Computed values

Compound & Space group & experiment & Functional & Energy of formation [eV/atom] \\
\hline
InSb2S4Cl & C2/m & - & GGA-PBE & -0.47 \\
hexagonal Laves phase GdRu2 & - & formation enthalpy = -65.1 kJ/mol (powder, direct synthesis calorimetry) & GGA-PBEsol & -0.23 \\
LiNb3O8 & P21/c & - & revPBE+D3 & -2.52 \\
Tl6SeI4 & P4/mnc & formation enthalpy = -609.7 kJ/mol (298 K, EMF) & vdW-DF3-opt2 & -0.57 \\
CaAlSiN3 & Cc & - & HSE06+D3 & -1.53 \\
Ni2TiIn & Fm-3m & formation enthalpy = -0.2954 eV/atom (298 K, direct reaction calorimetry) & r2SCANh & -0.39 \\
delafossite PdCrO2 & - & - & revPBE & -1.26 \\
Sr2Si5N8 & Pmn21 & - & optB86b-vdW & -1.33 \\
Cu2MnAl Heusler alloy & Fm-3m & - & r2SCAN0 & -0.23 \\
cubic Mg2Sn & - & formation enthalpy = -78.4 kJ/mol & RPBE & -0.17 \\
alpha-La2S3 & - & formation enthalpy = -1184 kJ/mol & PBE+D3 & -2.30 \\
CeNi2Al3 & P6/mmm & - & AM05 & -0.57 \\
perovskite YTiO3 & - & - & vdW-DF-cx & -3.39 \\
Bi2Ga4O9 & Pbam & - & DFT-LDA & -1.95 \\
GdVO4 & I41/amd & - & BEEF-vdW & -3.04 \\
chalcopyrite AgInTe2 & - & formation enthalpy = -123 kJ/mol, or -0.3187 eV/atom & HSE06+D3 & -0.30 \\